Computed values

With DD-r2SCANH with spin-orbit coupling, we obtain for AgCuGa2Se4 [I-4] a calculated band gap Eg of 1.25 eV. With HSE06 hybrid DFT, we obtain for calcite-type GaBO3 [R-3c] a calculated band gap Eg of 6.26 eV. With DD-RSH-CAM with spin-orbit coupling, we obtain for rhombohedral Ra3Lu4O9 [R-3m] a calculated band gap Eg of 5.57 eV. Calculations on monoclinic CaGa4O7 [C2/c] with HSE06 hybrid DFT yield a calculated band gap Eg of 4.48 eV. With DD-RSH-CAM with spin-orbit coupling, we obtain for orthorhombic La2HgO4 [Pnma] a calculated band gap Eg of 5.05 eV. Calculations on Pa2VS6 [C2/m] with r2SCAN+rVV10 yield a calculated band gap Eg of 0.50 eV. Calculations on trigonal Mn2Fe3Al4 [P-3m1] with r2SCAN meta-GGA yield a calculated band gap Eg of 0.00 eV. With GW (G₀W₀@r2SCAN), we obtain for rhombohedral ScAlCO [R-3m] a calculated band gap Eg of 1.54 eV. With G0W0 with spin-orbit coupling, we obtain for tetragonal NaBiF4 [P4/mmm] a calculated band gap Eg of 6.11 eV. With an optimally tuned hybrid, we obtain for calcite (CaCO3) a calculated band gap Eg of 9.29 eV. With r2SCAN meta-GGA, we obtain for cubic Eu3InO [Pm-3m] a calculated band gap Eg of 0.00 eV. With r2SCAN meta-GGA, we obtain for orthorhombic TlIn2GaSe4 [I222] a calculated band gap Eg of 0.53 eV. Calculations on chalcopyrite MgSiAs2 with HSE06 hybrid DFT yield a calculated band gap Eg of 1.78 eV. As measured, it has a band gap of 1.83 eV. Calculations on hexagonal SrIn2P2 [P6_3/mmc] with HSE06 hybrid DFT yield a calculated band gap Eg of 1.02 eV. With r2SCAN meta-GGA, we obtain for rhombohedral Zn2InSbO6 [R3] a calculated band gap Eg of 1.94 eV. Calculations on Nb5Se4 [I4/m] with r2SCAN meta-GGA yield a calculated band gap Eg of 0.00 eV. In experiments on it, the band gap is 0 eV (a metal, no gap).